wurtz-stannite Cu2CdSiS4 by PBEsol -> unit-cell edge length a 7.546 Å, unit-cell parameter b 6.392 Å, lattice constant c 6.193 Å; vs measured: a = 7.6, b = 6.48, c = 6.25 Å (diffraction, on the paper's own axes)
antifluorite Na2Te by MS2 -> unit-cell edge length a 7.250 Å; vs measured: a = 7.329 Å (antifluorite)
L21 Ni2HfAl by r2SCAN0 -> unit-cell edge length a 6.021 Å; vs measured: a = 6.08 Å
CuSO4 (space group Pnma) by r2SCANh -> unit-cell edge length a 8.380 Å, unit-cell parameter b 6.661 Å, lattice constant c 4.846 Å; vs measured: a = 8.409, b = 6.709, c = 4.833 Å (crystal structure refinement, on the paper's own axes)
type-II clathrate Na3Si17 by r2SCAN -> unit-cell edge length a 14.716 Å; vs measured: a = 14.717 Å (single crystal, X-ray diffraction from)
Pt2Al3 (space group P-3m1) by revPBE -> unit-cell edge length a 4.259 Å, lattice constant c 5.254 Å; vs measured: a = 4.208, c = 5.172 Å (Ni2Al3 type)
V4O7 (space group P-1) by BEEF-vdW -> unit-cell edge length a 5.577 Å, unit-cell parameter b 6.843 Å, lattice constant c 7.067 Å, α 64.38 degrees, beta 70.61 degrees, unit cell angle ∠(a, b) 75.23 degrees; vs measured: a = 5.504 Å (four-circle X-ray diffraction, on the paper's own axes)
Rb2Cu2TiS4 (space group P42/mcm) by r2SCAN -> unit-cell edge length a 5.604 Å, lattice constant c 13.337 Å; vs measured: a = 5.605, c = 13.154 Å (153 K, X-ray diffraction)
corundum-type Co4Nb2O9 by r2SCANh -> unit-cell edge length a 5.152 Å, lattice constant c 14.055 Å; vs measured: a = 5.169, c = 14.127 Å (powder, 295 K, X-ray diffraction)
Ca2CuO3 (space group Immm) by RPBE -> unit-cell edge length a 3.343 Å, unit-cell parameter b 3.874 Å, lattice constant c 12.313 Å; vs measured: a = 3.259, b = 3.779, c = 12.239 Å (diffraction, on the paper's own axes)
ScCl3 (space group R-3) by r2SCANh -> unit-cell edge length a 6.412 Å, lattice constant c 18.357 Å; vs measured: a = 6.384, c = 17.78 Å (BiI3 type)
GdRh (space group Pm-3m) by LAK -> unit-cell edge length a 3.535 Å; vs measured: a = 3.443 Å (CsCl type)
YAg2 (space group I4/mmm) by r2SCAN+rVV10 -> unit-cell edge length a 3.691 Å, lattice constant c 9.193 Å; vs measured: a = 3.701, c = 9.201 Å (MoSi2 type)
Cr2GaC (space group P63/mmc) by r2SCAN+D3 -> unit-cell edge length a 2.949 Å, lattice constant c 12.409 Å; vs measured: a = 2.885, c = 12.606 Å (295 K, powder XRD)
farringtonite Mg3(PO4)2 by r2SCAN+D3 -> unit-cell edge length a 5.077 Å, unit-cell parameter b 8.161 Å, lattice constant c 8.809 Å, beta 121.21 degrees; vs measured: a = 10.215, b = 4.739, c = 5.907 Å (chopinite (Mg-sarcopside), Mg3(PO4)2-II, 298 K, P21/a setting, powder XRD, on the paper's own axes)
alpha-WSi2 by rVV10 -> unit-cell edge length a 3.244 Å, lattice constant c 7.907 Å; vs measured: a = 3.214, c = 7.833 Å (C11b, as cast, x-ray powder diffraction)
CsSbSe2 (space group P21/c) by PBE -> unit-cell edge length a 8.046 Å, unit-cell parameter b 10.271 Å, lattice constant c 7.584 Å, beta 102.52 degrees
orthoferrite YFeO3 by r2SCANh -> unit-cell edge length a 5.585 Å, unit-cell parameter b 7.591 Å, lattice constant c 5.266 Å; vs measured: a = 5.591, b = 7.604, c = 5.282 Å (powder XRD, on the paper's own axes)
B1 CeN by PBE -> unit-cell edge length a 5.057 Å; vs measured: a = 5.02 Å (NaCl type)
Cs2TlAgBr6 (space group Fm-3m) by PBEsol -> unit-cell edge length a 11.007 Å; vs measured: a = 11.08 Å
L12 YPt3 by r2SCAN -> unit-cell edge length a 4.097 Å; vs measured: a = 4.075 Å (ordered Cu3Au type)
defect chalcopyrite HgIn2Se4 by LAK -> unit-cell edge length a 6.059 Å, lattice constant c 11.853 Å; vs measured: a = 5.764, c = 11.8 Å
RbCoF3 (space group Pm-3m) by PBEsol -> unit-cell edge length a 4.087 Å; vs measured: a = 4.127 Å (cubic perovskite)
inyoite (CaB3O3(OH)5·4H2O) by MS2 -> unit-cell edge length a 8.314 Å, unit-cell parameter b 12.173 Å, lattice constant c 10.637 Å, beta 113.48 degrees